Computed values

When a substitutional Sn impurity at the Sb site (SnSb) in InBNSb (P3m1) (at a (0001) biaxial strain of -1.2% (ordered structure's axes), site fraction 1/9) is calculated with DFT (LDA), the density of states within about 0.4 eV of the Fermi level is 0.149 states/eV per atom. We ran DFT-PBEsol on a substitutional Mg impurity at the Al site (MgAl) (site 3 of 5) in GaAl5N6 (P3m1) (1/20 substitution) (remark: doubtful: the moment doesn't fit the electron count, so bands are partly filled on this k-mesh) and found that its net spin moment of the cell is 0.774 μB and its largest spin moment on one atom is 0.150 μB. When neutral interstitial Li (Li_i) in K2BrCl (P4/mmm) (pure-element reservoirs, 32-atom supercell) is calculated with WC (remark: doubtful), the defect formation energy is 1.69 eV. We ran DFT-PBEsol on chalcopyrite GaAlP2 and found that its energy of formation is -0.49 eV/atom. We ran DFT-PBE on IrNiSi2 (Pmc21) and found that its density of states within about 0.2 eV of the Fermi level is 0.341 states/eV per atom, its shear modulus (Hill average) is 78.20 GPa, its Young's modulus (Hill average) is 205.8 GPa, its Poisson's ratio (Hill average) is 0.316, its longitudinal speed of sound in a polycrystal is 5.524 km/s and its transverse speed of sound in a polycrystal is 2.867 km/s. We ran DFT (LDA) on HfTi2VO8 (P2) and found that its largest spin moment on one atom is 0.806 μB. Experimentally, YNi2B2C (I4/mmm) has a = 3.526 Å (diffraction). When YNi2B2C (I4/mmm) is calculated with DFT-PBE, the lattice constant a is 3.545 Å, the lattice constant c is 10.40 Å, the density is 6.094 g/cm³, the mean distance to the nearest neighbour is 1.861 Å and the shortest distance between two atoms is 1.494 Å. When MgCd2Zn2S5 (R3m) is calculated with DFT-r2SCAN, the lattice constant a is 3.974 Å and the lattice constant c is 49.23 Å. We ran DFT (LDA) on a film with its surfaces parallel to the (110) planes of MnZnS2 (around 7 Å thick, {100} surface in the parent cubic setting, substitutional Sn on the outermost Mn sites) and found that its net moment is 0.37 μB/atom. In experiments on TiO2 (phase not stated), the formation enthalpy is -944.7 kJ/mol (298 K). When baddeleyite TiO2 is calculated with DFT-PBE (remark: doubtful: it includes the strain energy of another functional's geometry), the energy of formation is -2.98 eV/atom. When the (100) surface of AuTlSe2 (I-4m2) (5.5 Å film) is calculated with DFT (LDA), the density of states within about 0.2 eV of the Fermi level is 0.735 states/eV per atom. We ran r²SCAN+D3(BJ) on the (11-20) facet of Nb3CN2 (P-6m2) (9.0 Å thick film) and found that its density of states within about 0.2 eV of the Fermi level is 0.460 states/eV per atom. When CsSrCl3 (Cmcm) is calculated with mBJ, the calculated band gap is 7.16 eV. When the (001) facet of trirutile MgTa2O6 (4.6 Å thick film) is calculated with DFT-PBEsol, the electron affinity is 5.82 eV. In experiments on bulk GaSe (P63/mmc), the smallest direct gap is 1.97 eV (powder, diffuse reflectance). We ran DFT (LDA) on a two-dimensional (2D) nanosheet of 2H β-GaSe (3 layers thick) and found that its calculated smallest direct gap is 1.126 eV. We ran MACE-MPA-0 (machine-learned potential) on ScInGa2O6 (Cm) and found that its shear modulus (Hill average) is 58.96 GPa, its Young's modulus (Hill average) is 153.5 GPa, its highest zone-centre vibration of the computed cell is 672.0 cm⁻¹, its energy of mixing from InGaO3 and ScGaO3 in the C2/m structure is 8.355 meV/atom, its Poisson's ratio (Hill average) is 0.302 and its longitudinal speed of sound in a polycrystal is 6.287 km/s. When the (0001) facet of D024 TiNi3 (14.4 Å thick film) is calculated with DFT-PBEsol, the work function is 5.13 eV. When Ga substituting for Fe (site 1 of 2) in Fe3NiO4 (Pmmm) (under +1% of biaxial strain in the (001) plane ({110} on the underlying cubic axes), 8.33% Ga) is calculated with DFT-PBEsol, the lattice constant a is 3.035 Å, the lattice constant b is 4.272 Å, the lattice constant c is 5.869 Å, the mean distance from the doped site to its 6 nearest neighbours is 2.002 Å and the change in volume per atom is -0.012 %. We ran DFT-PBEsol on the (100) surface of YVAl6 (I4mm) (10.0 Å film) and found that its mean distance to the nearest neighbour is 2.706 Å, its distance between the film's outermost nuclei is 8.543 Å and its shortest distance between two atoms is 2.530 Å. When the (110) facet of TiS2 (I-42d) (5.7 Å thick film) is calculated with DFT-PBEsol (remark: doubtful: the cells may differ in a second way, such as a distortion that only some of them made, so their differences needn't come from the stated change), the ionization energy is 6.45 eV. We ran DFT-PBE on a neutral Sn vacancy in SnGe13Si2 (P3m1) (64-atom cell, from the pure elements) (remark: doubtful) and found that its defect formation energy is 1.36 eV. When the (100) facet of TiSiO4 (Cmmm) (6.3 Å thick film) is calculated with DFT (LDA), the electron affinity is 4.94 eV. We ran PBE+D3(BJ) on a two-dimensional (2D) nanosheet of Sn2SeS3 (P-3m1) (1L nanosheet) and found that its electron affinity is 5.23 eV. When the (001) facet of epsilon-FeSi (P213) (8.8 Å thick film) is calculated with DFT-HSE06 (remark: doubtful), the work function is 4.19 eV. When a neutral Ni-on-Cu antisite (NiCu) in Ni4AgCuSn2 (R-3m) (supercell size: 32 atoms) is calculated with DFT (LDA), the density of states within about 0.4 eV of the Fermi level is 0.556 states/eV per atom. When the (101) facet of Zr2Ni (I4/mcm) (4.0 Å thick film) is calculated with DFT-r2SCAN, the work function is 3.55 eV. We ran DFT-PBEsol on the (100) facet of TiTaCo2Si2 (Pmn21) (3.6 Å thick film) and found that its mean distance to the nearest neighbour is 2.306 Å, its distance between the film's outermost nuclei is 2.263 Å and its shortest distance between two atoms is 2.215 Å. When the (111) surface of diamond cubic Si (Fd-3m) (15.7 Å film, hydrogen-capped) is calculated with DFT-PBE, the ionization energy is 4.75 eV. When HfGa2-type TiAl2 is calculated with DFT-PBEsol, the density of states within about 0.4 eV of the Fermi level is 0.455 states/eV per atom. We ran DFT-PBEsol on LaYAl2O6 (R32) and found that its calculated band gap is 4.61 eV. We ran DFT-PBE on the (100) facet of TiNiGeSi (Pmn21) (7.7 Å thick film) and found that its work function is 4.31 eV. We ran DFT (LDA) on the (11-20) facet of ZrMoN2 (P-6m2) (4.4 Å thick film) and found that its density of states within about 0.2 eV of the Fermi level is 0.751 states/eV per atom.